Simulation summary

crystal, space group, functional, result, experiment
orthorhombic Ba2PdF6, Cmce, HSE06, calculated min. direct gap 4.14 eV; calculated energy gap including spin-orbit interaction 4.09 eV, -
tetragonal LiZn2AlS4, I-4, r2SCANh, calculated min. direct gap 4.16 eV; ρ 3.12 g/cm3; E_hull (compound itself excluded from the hull) 12 meV/atom, -
tetragonal K2ZnV2O7, P4_2/mnm, HSE06, calculated min. direct gap 4.92 eV, -
rhombohedral Na4CdP2, R-3m, HSE06, calculated min. direct gap 1.62 eV, -
monoclinic Pb4Cu2Se5, C2/m, r²SCAN, calculated min. direct gap 0.37 eV, -
orthorhombic ZnCoS2, Pmc2_1, HSE06, calculated min. direct gap 3.38 eV, -
rhombohedral Mo2O3, R-3c, HSE06, calculated min. direct gap 0.39 eV; ρ 7.42 g/cm3, -
triclinic LiMg11HgAu5Al6O24, P-1, HSE06, calculated min. direct gap 2.46 eV; calculated energy gap including spin-orbit interaction 2.19 eV, -
alpha-MgAgSb, -, r²SCAN, calculated min. direct gap 0.65 eV, -
tetragonal ordered Zr0.5Ti0.5O2, I4_1/a, HSE06, calculated min. direct gap 5.02 eV; calculated energy gap including spin-orbit interaction 4.89 eV, "Zr0.5Ti0.5O2 (alloy, Pbcn): band gap = 3.65 eV (diffuse reflectance at room temperature)"
trigonal LiGaSi5As6, P31m, HSE06, calculated min. direct gap 1.75 eV, -
orthorhombic KMn2HTe2, Pmmn, HSE06, calculated min. direct gap 2.73 eV, -
monoclinic LaBiTc2O10, Pc, r2SCANh, calculated min. direct gap 3.14 eV; calculated energy gap including spin-orbit interaction 3.10 eV; ρ 5.20 g/cm3; E_hull (compound itself excluded from the hull) 8 meV/atom, -
tetragonal InO, I4/mmm, r²SCAN, calculated min. direct gap 1.07 eV, -
rhombohedral CoAl3O6, R3, HSE06, calculated min. direct gap 4.84 eV, -
trigonal LiAlP2S6, P-31c, HSE06+D3, calculated min. direct gap 3.70 eV; ρ 2.57 g/cm3; E_hull (compound itself excluded from the hull) -26 meV/atom, -
tetragonal RbAgSe2, P4/mbm, HSE06, calculated min. direct gap 1.63 eV, -
orthorhombic LiInTe2, Pmc2_1, HSE06, calculated min. direct gap 1.81 eV, "LiInTe2 (tetragonal, I-42d): band gap = 1.5 eV (direct)"
Be3Al2Th3O12, Ia-3d, HSE06, calculated min. direct gap 4.54 eV; calculated energy gap including spin-orbit interaction 4.47 eV, -
La6AgIn3Se14, P3, HSE06, calculated min. direct gap 2.29 eV, -
orthorhombic CaTi2O5, Pmmn, HSE06, calculated min. direct gap 4.83 eV, -
monoclinic Rb2ZnI4, P2_1/m, HSE06, calculated min. direct gap 4.06 eV; calculated energy gap including spin-orbit interaction 3.85 eV, -
trigonal SrFe4O7, P312, HSE06, calculated min. direct gap 3.28 eV, -
defect chalcopyrite HgGa2Se4, -, HSE06, calculated min. direct gap 1.90 eV, "smallest direct gap = 1.95 eV (thiogallate, 300 K, optical)"
defect chalcopyrite CdAl2Te4, I-4, HSE06, calculated min. direct gap 2.58 eV, -
cubic Cu3TaTe2Se2, F-43m, HSE06, calculated min. direct gap 2.33 eV; ρ 6.35 g/cm3; E_hull (compound itself excluded from the hull) 3 meV/atom, -
rhombohedral AlSiS, R-3m, HSE06, calculated min. direct gap 2.16 eV, -
CoAsS, Pca21, HSE06, calculated min. direct gap 2.10 eV; calculated energy gap including spin-orbit interaction 1.75 eV, "band gap = 0.75 eV (cobaltite, 298 K)"
monoclinic TaW12ReS28, Pm, HSE06+D3, calculated min. direct gap 1.64 eV; calculated energy gap including spin-orbit interaction 1.45 eV; ρ 7.83 g/cm3; E_hull (compound itself excluded from the hull) 17 meV/atom, -
orthorhombic Sn3TeSe2, Pnma, HSE06, calculated min. direct gap 0.86 eV, -
Pb2MnTeO6, R3, r2SCAN+U, calculated min. direct gap 2.12 eV; calculated energy gap including spin-orbit interaction 2.13 eV, -
NaAg2TaSeS3, Pmn21, HSE06, calculated min. direct gap 2.78 eV, -